DFT results

DFT (PBEsol) gives a thin film exposing the (10-11) face of Cu2 Th1 (thickness ≈ 10 Å, Al substituted for the outermost Cu) a WF of 3.48 eV. DFT (PBE) gives Cu2Sb-type MnAlGe(100) surface (P4/nmm) (9.6 Å thick layer) an electronic density of states near the Fermi level (within about 0.2 eV) of 0.547 states/eV per atom, a degree of spin polarisation around EF of -13.29 % and a highest spin moment of any atom of 2.612 Bohr magnetons. hybrid DFT (HSE06) gives the (11-20) surface of Pb2SSe (P3m1) (4.2 Å film) a calculated Eg^dir of 2.259 eV. In experiments on bulk PbS0.5Se0.5 (alloy, Fm-3m), the band gap is 0.33 eV (300 K). DFT (PBEsol) predicts that a thin film exposing the (001) face of O5 Ti3 (thickness ≈ 10 Å, W substituted for the outermost Ti) has a mean nearest-neighbour (NN) spacing of 1.881 angstrom, a z_max − z_min of the atomic positions of 8.541 angstrom and a distance from a substituted site to the nearest host atom in the film of 1.808 angstrom. SevenNet-l3i5 (machine-learned potential) predicts that As1 Nb2 P1 (Imm2) has a lowest optical phonon frequency at Γ (imaginary shown as negative) of 138.3 cm^-1. DFT (PBEsol) predicts that the (001) surface of TiPtSi (Pnma) (14.7 Å film) has a calculated band gap Eg of 0.00 eV. DFT (PBEsol) predicts that a selenium-for-arsenic substitution (SeAs) in zincblende BAs (on 1 of 16 sublattice sites) (remark: doubtful) has a substitutional energy of 1.64 eV. DFT (PBE) gives MnP-type NiGe(100) surface (7.9 Å thick layer) an electronic density of states near the Fermi level (within about 0.2 eV) of 0.568 states/eV per atom. rev-vdW-DF2 predicts that an ultrathin sheet of Hf1 Se2 Te2 Zr1 (Pm) (N = 2 layers) has an electronic density of states near the Fermi level (within about 0.2 eV) of 0.203 states/eV per atom. GFN1-xTB (tight binding) predicts that a tungsten-for-titanium substitution (WTi) in anti-CdI2-type Ti2O (P-3m1) (12.5% W substitution) has an electronic density of states near the Fermi level (within about 0.4 eV) of 2.026 states/eV per atom. DFT (r2SCAN) predicts that a neutral Mo vacancy (13-fold site) in V2Mo8Ge3Si3 (C2) (32-atom cell, from the pure elements) has a defect formation energy of 1.64 eV. DFT (PBE) predicts that Al5 As3 P2(11-20) surface (R3m) (8.0 Å thick layer) has a calculated band gap Eg of 1.24 eV. DFT (r2SCAN) gives a tungsten-for-tantalum substitution (W_Ta) (site 2 of 3) in Si4 Ta3 V1 (Pmm2) (16.7% W substitution) an electronic density of states near the Fermi level (within about 0.4 eV) of 0.427 states/eV per atom. DFT (LDA) predicts that Hf1 Ti3(110) surface (P4/mmm) (10.6 Å thick layer) has a WF of 3.52 eV. PBE0@PBE gives O5 Ta2 (C2/m) a calculated maximum gap around the Fermi energy of 5.641 eV and a calculated E_gap (HOMO-LUMO) of 5.641 eV. In the lab, O5 Ta2 (phase not stated) shows a band gap of 4.2 eV (300 K). DFT (r2SCAN) gives I substituting for Se (3-fold site) in orthorhombic Sb2Se3 (Pnma) (1 in 24) (remark: doubtful: it includes the strain energy of another functional's geometry) a substitutional energy of 0.44 eV. MACE-MPA-0 (machine-learned potential) gives Ge2 Si2 Ti1 W1 (C2) a mean atomic volume of 14.6 Å^3/atom. DFT (PBEsol) predicts that TiPdGe (P31m) has a lattice constant a of 6.557 angstrom and a unit-cell edge length c of 3.686 angstrom. DFT (r2SCAN) predicts that an antimony-for-silicon substitution (SbSi) in pyrite-type SiP2 (on 1 of 8 sublattice sites) (remark: doubtful: it includes the strain energy of another functional's geometry) has a substitutional energy of 1.59 eV. vdW-DF2 gives Al1 Ga1 In1 N3(11-20) surface (P3m1) (4.9 Å thick layer) an IP of 5.38 eV. PET-MAD-S 1.6 (machine-learned potential) predicts that a germanium-for-silicon substitution (GeSi) (next to 2 Si, 3 Ti and 4 Zr) in Si2 Ti1 Zr1 (Pmn2_1) (on 1 of 16 sublattice sites) has a substitutional energy of 0.35 eV. PET-OMat-S (machine-learned potential) gives Zn substituting for Co in B2 CoFe (Pm-3m) (1 in 16) a substitutional energy of 0.41 eV. DFT (PBE) gives a neutral tantalum-site vacancy (VTa) in Co2 Si3 Ta1 Zr2 (Cmc2_1) (pure-element reservoirs, 48-atom supercell) (remark: doubtful: it includes the strain energy of another functional's geometry) a defect formation energy of 3.13 eV. DFT (PBEsol) gives Al1 N5 Sc4(110) surface (I4/mmm) (4.4 Å thick layer) a mean nearest-neighbour (NN) spacing of 2.066 angstrom, a film thickness measured between the outermost atomic centers of 2.199 angstrom and a shortest interatomic distance d_min of 1.943 angstrom. DFT (LDA) predicts that C3 Ge2 Si4 Sn1(100) surface (I-4m2) (6.9 Å thick layer) has a WF of 4.79 eV. DFT (PBE) gives Ge2 Pt1(100) surface (Pnnm) (5.8 Å thick layer) an electronic density of states near the Fermi level (within about 0.2 eV) of 0.592 states/eV per atom. EAM (force field) gives the (110) surface of B2 CoAl (Pm-3m) (9.9 Å film) a surface energy γ of 2.84 J/m^2. SevenNet-l3i5 (machine-learned potential) gives Mn1 V2 (P-3m1) a second-order elastic constant C44 of 45.21 GPa, a Poisson's ratio (Voigt–Reuss–Hill average) of 0.342, an isotropic aggregate VP of 6.116 km s⁻¹, a transverse wave speed cT in a polycrystalline solid of 2.994 km s⁻¹ and an elastic Debye temperature θD of 430.1 K. DFT (PBEsol) gives zircon-type HfSiO4(110) surface (7.0 Å thick layer) an IP of 7.89 eV. DFT (PBEsol) gives an ultrathin sheet of S3 Se1 Sn2 an IP of 6.53 eV. DFT (LDA) predicts that Al2 S3(10-10) surface (R-3c) (5.2 Å thick layer) has an IP of 6.49 eV. hybrid DFT (HSE06) predicts that an arsenic-for-oxygen substitution (AsO) (site 1 of 2) in Ge1 Hf1 O4 (P6_3mc) (on 1 of 24 sublattice sites) has a calculated E_gap (HOMO-LUMO) of 2.452 eV, a total magnetic moment per cell of 1 Bohr magnetons and a highest spin moment of any atom of 0.393 Bohr magnetons.